compound, symmetry, method, cell volume per atom [Å^3/atom], lab value
hexagonal W3PN2, P-62c, SevenNet-l3i5 (machine-learned potential), 11.7, -
cubic Cs2KCrBr6, Fm-3m, PBEsol, 34.2, -
cubic Mg3CdIr4Rh4Al4, P-43m, r2SCAN, 14.1, -
monoclinic Sr2Cu2SiGe3, Pm, PET-MAD-S 1.6 (machine-learned potential), 20.3, -
monoclinic Cd2Hg2ZnSe4S, Cm, Stillinger-Weber (force field), 26.2, -
tetragonal Mg3Y2Sc, P4/mmm, r2SCAN, 26.2, -
rhombohedral Ir4As4TeSe3, R3, PBEsol, 18.0, -
tetragonal Zr2Nb, P4/nmm, r2SCAN, 21.5, -
BaSrAl4S8, C222, PET-MAD-S 1.6 (machine-learned potential), 24.8, -
orthorhombic Nb5Al, Cmmm, r2SCAN, 17.6, -
rhombohedral Sc6TeO12, R-3, PBEsol, 11.2, -
InS, R-3m, HSE06+D3, 27.1, InS (Pnnm): volume = 23.29 Å³/atom (diffraction)
rhombohedral InNiO3, R3c, r2SCAN, 10.5, -
monoclinic Rb3As2, C2/c, PBEsol, 35.6, -
ZrSnS4, Pmn21, r²SCAN+rVV10, 23.3, -
tetragonal Ti8Ni2CuAg, I4/mmm, HSE06, 15.3, -
orthorhombic YTaN2O, Pmc21, r²SCAN+rVV10, 12.2, -
trigonal HgZn2Se2Te, P3m1, MACE-MPA-0 (machine-learned potential), 28.0, -
tetragonal Zr6In4AlGa, I4/mmm, PET-OMAD-S (machine-learned potential), 20.3, -
monoclinic TaNb5B8, C2, PBEsol, 10.3, -
orthorhombic TiCoCu2, Fmmm, BEEF-vdW, 12.5, -
triclinic Cu4Hg2Si2S4Te3Se, P1, PBEsol, 22.2, -
tetragonal Ta4Ru5Zn, P4/mmm, PET-OMat-S (machine-learned potential), 15.6, -
NaCl-type InAs, -, MS-B86bl, 23.1, InAs (F-43m): volume = 27.79 Å³/atom (diffraction)
monoclinic NbW3CoNi3Ge4, Pm, r2SCAN, 13.5, -
monoclinic Al5GaPAs2Sb3, Cm, MACE-MPA-0 (machine-learned potential), 25.8, -
tetragonal SrPd2InSi, P4/nmm, r²SCAN+SOC, 20.6, -
monoclinic NbTi5C6, C2/m, PBEsol, 10.1, -
Au5Ag4Zn, P4/mmm, r2SCAN, 17.0, -
orthorhombic NaH3Si2O6, Fdd2, PBEsol, 10.9, volume = 10.89 Å³/atom (diffraction)
antiperovskite Mn4N, -, r2SCAN, 12.7, volume = 11.57 Å³/atom (diffraction)
monoclinic Fe3Pd2Pt2Ni2, Cm, EAM (force field), 12.6, -